Compound; Space group; Functional; Remark; Result; measured
orthorhombic ZnMg2Se2S; Cmc21, no. 36; r2SCAN; -; "lattice thermal conductivity along a at 300 K by the Boltzmann equation in r2SCAN 9.84 W/(m K); lattice thermal conductivity along b at 300 K by the Boltzmann equation in r2SCAN 10.83 W/(m K); lattice thermal conductivity along c at 300 K by the Boltzmann equation in r2SCAN 11.17 W/(m K); free path beyond which half of the heat is carried at 300 K by the Boltzmann equation in r2SCAN 143.5 nm; mean lattice thermal conductivity with one isotope of each element at 300 K by the Boltzmann equation in r2SCAN 11.03 W/(m K); share of the heat-carrying phonons' scattering that is by four-phonon collisions at 300 K by the Boltzmann equation in r2SCAN 10.8 %"; -
chalcopyrite GaCuS2; -; r2SCAN; -; "lattice thermal conductivity along a at 300 K by the Boltzmann equation in r2SCAN 10.58 W/(m K); lattice thermal conductivity along b at 300 K by the Boltzmann equation in r2SCAN 10.58 W/(m K); lattice thermal conductivity along c at 300 K by the Boltzmann equation in r2SCAN 12.04 W/(m K); free path beyond which half of the heat is carried at 300 K by the Boltzmann equation in r2SCAN 217.7 nm; mean lattice thermal conductivity with one isotope of each element at 300 K by the Boltzmann equation in r2SCAN 11.14 W/(m K); share of the heat-carrying phonons' scattering that is by four-phonon collisions at 300 K by the Boltzmann equation in r2SCAN 13.7 %"; thermal conductivity = 9.3 W/(m K) (295 K)
tetragonal PdSm2BaO5; P4/mbm, no. 127; r2SCAN; -; "lattice thermal conductivity along a at 300 K by the Boltzmann equation in r2SCAN 3.04 W/(m K); lattice thermal conductivity along b at 300 K by the Boltzmann equation in r2SCAN 3.04 W/(m K); lattice thermal conductivity along c at 300 K by the Boltzmann equation in r2SCAN 3.65 W/(m K); free path beyond which half of the heat is carried at 300 K by the Boltzmann equation in r2SCAN 12.1 nm; mean lattice thermal conductivity with one isotope of each element at 300 K by the Boltzmann equation in r2SCAN 3.28 W/(m K); share of the heat-carrying phonons' scattering that is by four-phonon collisions at 300 K by the Boltzmann equation in r2SCAN 9.0 %"; -
orthorhombic AgGd2CsS4; Cmcm, no. 63; r2SCAN+rVV10; without scattering by spins; "lattice thermal conductivity along a at 300 K by the Boltzmann equation in r2SCAN 3.13 W/(m K); lattice thermal conductivity along b at 300 K by the Boltzmann equation in r2SCAN 1.92 W/(m K); lattice thermal conductivity along c at 300 K by the Boltzmann equation in r2SCAN 1.98 W/(m K); mean lattice thermal conductivity with one isotope of each element at 300 K by the Boltzmann equation in r2SCAN 2.35 W/(m K); lattice thermal conductivity in its best direction at 300 K by the Boltzmann equation in r2SCAN 3.13 W/(m K)"; -